At the MACE-MPA-0 (machine-learned potential) level, Zn2CdSnO4 (Pm) shows a mean atomic volume of 14.4 Å³ per atom.
According to SevenNet-0 (machine-learned potential), Al2CuIrSc4 (R-3m) (-0.5% biaxial strain parallel to (0001)) has a mean atomic volume of 18.3 Å³ per atom.
At the DFT-PBEsol level, Heusler AlFe2Mn (remark: not the ground state) shows a mean atomic volume of 11.0 Å³ per atom.
At the MACE-MPA-0+D3(BJ) (machine-learned potential) level, gray selenium (+2% biaxial strain parallel to (0001)) shows a mean atomic volume of 29.5 Å³ per atom. In the lab, unstrained Se (P3121) shows a volume of 26.10 Å³/atom (diffraction).
According to MACE-MPA-0 (machine-learned potential), Ga5PAs4 (I-4m2) has a mean atomic volume of 23.1 Å³ per atom.
According to DFT-PBE, Sn2Sb2O7 (P21/c) has a mean atomic volume of 20.5 Å³ per atom.
At the DFT-PBEsol level, Si5C4Ge (Imm2) shows a mean atomic volume of 11.9 Å³ per atom.
According to MACE-MPA-0 (machine-learned potential), Pd4GeSi3 (Pm) has a mean atomic volume of 15.1 Å³ per atom.
At the DFT-PBEsol level, α-BiB3O6 (C2) shows a mean atomic volume of 11.6 Å³ per atom. Experimentally, BiB3O6 (C2) has a volume of 11.13 Å³/atom (diffraction).
According to DFT-PBE, Ga4P3As (Amm2) has a mean atomic volume of 21.5 Å³ per atom.
According to DFT (LDA), ScTi6Ta (P-6m2) has a mean atomic volume of 16.9 Å³ per atom.
According to AM05, rock-salt sodium bromide (-2.4% biaxial strain parallel to (001)) has a mean atomic volume of 26.0 Å³ per atom. When unstrained NaBr (Fm-3m) is measured, the volume is 26.64 Å³/atom (diffraction).
According to DFT-PBE, CsCl-type InRh (Pm-3m) has a mean atomic volume of 17.0 Å³ per atom. Experimentally, it has a volume of 16.32 Å³/atom (diffraction).
According to DFT (LDA), rock-salt SnTe (Fm-3m) has a mean atomic volume of 30.3 Å³ per atom. Experimentally, SnTe (Fm-3m) has a volume of 31.11 Å³/atom (diffraction).
According to DFT-PBEsol, thenardite-type silver(I) sulfate (-2% biaxial strain parallel to (100)) has a mean atomic volume of 13.4 Å³ per atom. As measured, unstrained Ag2SO4 (Fddd) has a volume of 13.40 Å³/atom (diffraction).
At the DFT-PBE level, VMnCa2O6 (P4/mmm) shows a mean atomic volume of 10.9 Å³ per atom.
At the DFT-r2SCAN level, SnCd3S2Te2 (P4/mmm) (external pressure of 1 GPa) shows a mean atomic volume of 25.0 Å³ per atom.
According to rVV10, InBi2SbTe6 (R3m) has a mean atomic volume of 34.9 Å³ per atom.
At the PBE+U level, Fe2CuSr2O5 (Immm) shows a mean atomic volume of 13.3 Å³ per atom.
According to DFT-PBEsol, pyrite-type zinc diselenide has a mean atomic volume of 20.3 Å³ per atom.
According to DFT-PBE, NaHgHBr2 (Pmmm) (at 5 GPa) has a mean atomic volume of 20.9 Å³ per atom.
According to revPBE, AsNiO3 (R-3c) (remark: not the ground state) has a mean atomic volume of 11.5 Å³ per atom.
According to PET-OMat-S (machine-learned potential), ScLu2YO6 (R3) (-0.5% biaxial strain parallel to (11-20)) has a mean atomic volume of 14.1 Å³ per atom.
At the DFT-r2SCAN level, Rb2MoCl6 (Fm-3m) shows a mean atomic volume of 28.0 Å³ per atom.
According to DFT-PBE, rock-salt titanium mononitride (Fm-3m) has a mean atomic volume of 9.6 Å³ per atom. Measurements on it find a volume of 9.49 Å³/atom (diffraction).
According to DFT-PBEsol, GeSiO4 (P321) (P321 ordering, 62% unlike pairs) has a mean atomic volume of 16.7 Å³ per atom.
According to SevenNet-l3i5 (machine-learned potential), SnGeSi2O8 (Pm) (-2.25% biaxial strain parallel to (100)) has a mean atomic volume of 9.3 Å³ per atom.
At the PET-MAD-S 1.6 (machine-learned potential) level, Ga2NP (P3m1) shows a mean atomic volume of 15.5 Å³ per atom.
According to SevenNet-l3i5 (machine-learned potential), Co2WSi (Fm-3m) has a mean atomic volume of 12.2 Å³ per atom.
At the PBE+D3(BJ) level, Mo2V2O11 (R-3m) (-1.5% [0001] uniaxial strain) shows a mean atomic volume of 13.9 Å³ per atom.
At the MACE-MPA-0 (machine-learned potential) level, ZnHgPb2S4 (Cm) shows a mean atomic volume of 27.1 Å³ per atom.
According to MACE-MPA-0 (machine-learned potential), Co6FeMn (P4/mmm) has a mean atomic volume of 11.3 Å³ per atom.